fluorite titanium dioxide (No. 225), at 6 GPa by PBE => ε∞ (isotropic average) 9.884, zero-frequency electronic refractive index (directional average) 3.144, birefringence (ne − no) 0.000 [expt.: TiO2 (phase not stated) at ambient pressure: refractive index = 2.58, size of the birefringence = 0.287 (single crystal); TiO2 (rutile, P42/mnm) at ambient pressure: electronic permittivity = 7]
2H-WS2 (P63/mmc), -2.25% uniaxial strain along [11-20] by rVV10 => V/N 18 Å³ per atom [expt.: unstrained WS2 (P63/mmc): volume = 17.68 Å³/atom (diffraction)]
scandium tantalate (No. 115) by HSEsol => calculated minimum vertical band gap 4.328 eV
AlSc2N3 (No. 164) by GW (G0W0 from PBE) => calculated minimum vertical band gap 2.941 eV
Pb3Ge5 (No. 21) by PBEsol => DOS near EF (about ±0.2 eV) 0.457 states/eV per atom
cubic indium arsenide (No. 216), biaxial ε∥ = -2.4%, (001) plane by PBEsol (remark: without LO-TO splitting) => highest Γ-point phonon frequency 223 cm-1 [expt.: unstrained InAs (zincblende, F-43m): highest zone-centre phonon = 217.4 cm⁻¹ (300 K, polarized micro-Raman)]
Sc2SeTe2, sheet, -1.2% uniaxial strain in its plane, at right angles to a shortest lattice vector by PBEsol => mean nearest-neighbour distance 2.757 angstrom, height difference Δz between the highest and lowest atoms 6.680 angstrom, shortest bond length from Sc to its first coordination sphere 2.606 angstrom, longest Sc bond length in the first coordination shell 2.999 angstrom, lateral strain ε_lat (in-plane) 0.299 %
TaNbSe5 (I4mm) by SevenNet-l3i5 (machine-learned potential) => formation energy per atom -0.3 eV atom⁻¹